Computed values

Task: estimate the DFT-PBEsol result for tungsten at the copper position (W_Cu) in chalcostibite copper antimony disulfide (site fraction 1/8) (remark: doubtful: the moment doesn't fit the electron count, so bands are partly filled on this k-mesh).
Answer: net spin magnetic moment per cell 0.540 Bohr magnetons and maximum local spin moment 0.157 Bohr magnetons

Task: estimate the MACE-MPA-0 (machine-learned potential) result for copper at the silver position (Cu_Ag) (site 2 of 2) in AgAl₅ [P3m1, trigonal] (site fraction 1/8).
Answer: substitutional energy -0.07 eV

Q: What does DFT-PBEsol give for S substituting for O in UOTe [P4/nmm] (1 in 8)?
A: The D(E) averaged from about 0.4 eV below to about 0.4 eV above EF is 1.692 states/eV per atom, the spin polarization around the Fermi energy is 92.07 %, the net spin magnetic moment per cell is 15.98 Bohr magnetons and the maximum local spin moment is 1.640 Bohr magnetons.

Q: What does rVV10 give for a neutral vacant tungsten site (Va_W) (site 2 of 3) in W₃MoSSe₇ [Pm, monoclinic] (24-atom cell, chemical potentials of the pure elements)?
A: The E_f is 4.12 eV.

Task: estimate the r2SCAN+D3(BJ) result for gold at the indium position (Au_In) in Bi2Te3-type diindium tritelluride [R3̄m, rhombohedral] (dopant: Au, 25%).
Answer: D(E) averaged from about 0.4 eV below to about 0.4 eV above EF 0.384 states/eV per atom

Task: estimate the mBEEF result for zirconium at the aluminum position (Zr_Al) in D03 triiron aluminide (site fraction 1/8).
Answer: D(E) averaged from about 0.4 eV below to about 0.4 eV above EF 0.791 states/eV per atom, spin polarization around the Fermi energy -52.60 %, net spin magnetic moment per cell 58.8 Bohr magnetons and maximum local spin moment 2.627 Bohr magnetons

Task: estimate the DFT-PBEsol result for a neutral vacant aluminum site (Va_Al) in NiAl₆ [R3̄, rhombohedral] (63-atom cell, Ni-rich growth conditions).
Answer: E_f 0.60 eV

Measurements on NiTiO3 (R-3) find a formation enthalpy of -1202 kJ/mol (298 K, Kubaschewski's thermochemical tables).
Q: What does hybrid DFT (HSE06) give for ilmenite nickel(II) titanate [R3̄, rhombohedral] (remark: not the ground state)?
A: The formation enthalpy is -2.54 eV/atom.

Task: estimate the MACE-MPA-0 (machine-learned potential) result for Ni3Cu2Ga [Cmmm].
Answer: formation enthalpy -0.16 eV/atom

Q: What does DFT (r2SCAN) give for lutetium at the yttrium position (Lu_Y) (8-fold site) in Y₅Ge₃O [P6₃/mcm, hexagonal] (site fraction 1/20)?
A: The a is 8.422 Å, the length of lattice vector c is 6.271 Å, the ⟨d⟩ from the doped site to its 8 NNs is 3.023 Å and the relative change in mean atomic volume is -0.489 %.

As measured, undoped LaVO4 (monoclinic monazite, P21/c) has a band gap of 3.5 eV (powder).
Q: What does hybrid DFT (HSE06) give for Nb substituting for V in tetragonal LaVO4 [I41/amd] (1 in 6)?
A: The theoretical largest energy gap near the Fermi level is 4.790 eV and the theoretical E_gap (HOMO-LUMO) is 4.790 eV.

Task: estimate the MACE-MPA-0 (machine-learned potential) result for a neutral P vacancy (site 7 of 8) in GaAlP2 [P3m1] (48-atom cell, from the pure elements).
Answer: E_f 3.22 eV

Q: What does vdW-DF-cx give for zinc at the gallium position (Zn_Ga) in Ba₄SrGaAl₅ [P6̄m2, hexagonal] (site fraction 1/4) (remark: doubtful: it includes the strain energy of another functional's geometry)?
A: The substitutional energy is 1.22 eV.

Q: What does r2SCAN+D3(BJ) give for a neutral vacant copper site (Va_Cu) (site 2 of 2) in Cu₃Si (tricopper silicide) [Pmmn, orthorhombic] (32-atom simulation cell)?
A: The D(E) averaged from about 0.4 eV below to about 0.4 eV above EF is 0.270 states/eV per atom.

Q: What does SOGGA give for the (010) surface of Sr₂Ag₂Ge [C2/c, monoclinic] (film 6.0 angstroms in thickness)?
A: The D(E) averaged from about 0.2 eV below to about 0.2 eV above EF is 0.712 states/eV per atom.

Q: What does TM give for the (100) surface of AuSn [Pnma, orthorhombic] (film 13.0 angstroms in thickness) (remark: doubtful: it includes the strain energy of another functional's geometry)?
A: The surface energy per unit area is 0.87 J/m².

Q: What does vdW-DF2 give for Li₂BaMnV₂O₈ [P3̄, trigonal]?
A: The maximum local spin moment is 4.404 Bohr magnetons.

Task: estimate the hybrid DFT (HSE06) result for a neutral vacant chromium site (Va_Cr) in Nb₂Cr [I4/mmm, tetragonal] (27-atom cell, Cr-rich growth conditions) (remark: doubtful: it includes the strain energy of another functional's geometry).
Answer: E_f 0.87 eV

Q: What does DFT (LDA) give for mercury at the cadmium position (Hg_Cd) in Ag₂CdGeS₄ [Pmn2₁, orthorhombic] (site fraction 1/4) (remark: doubtful: it includes the strain energy of another functional's geometry)?
A: The substitutional energy is 0.76 eV.

Task: estimate the r2SCAN+SOC result for a neutral silicon-on-gold antisite defect (Si_Au) in BaAuIn₂Si [I4mm, tetragonal] (25-atom cell, chemical potentials of the pure elements) (remark: doubtful: it includes the strain energy of another functional's geometry).
Answer: E_f 1.50 eV

Q: What does DFT (r2SCAN) give for Zr substituting for Ti (6-fold site) in Ti3Ni4Si4 [C2/m] (1 in 9)?
A: The theoretical E_gap (HOMO-LUMO) is 0.000 eV.

Q: What does r2SCAN+SOC give for MnPd2Pt2Zn3 [Pmmm]?
A: The D(E) averaged from about 0.4 eV below to about 0.4 eV above EF is 0.235 states/eV per atom, the maximum local spin moment is 4.127 Bohr magnetons and the largest magnitude of the atomic orbital moment μL is 0.028 Bohr magnetons.

Q: What does PBEsol+U give for Br substituting for O in 2H-BaNiO3 [P63/mmc] (8.33% Br)?
A: The net spin magnetic moment per cell is 1 Bohr magnetons and the maximum local spin moment is 0.836 Bohr magnetons.

Task: estimate the DFT (r2SCAN) result for scandium at the aluminum position (Sc_Al) (site 2 of 2) in Zn₃Al₂Sn₃N₈ [P4̄, tetragonal] (site fraction 1/4).
Answer: substitutional energy -0.45 eV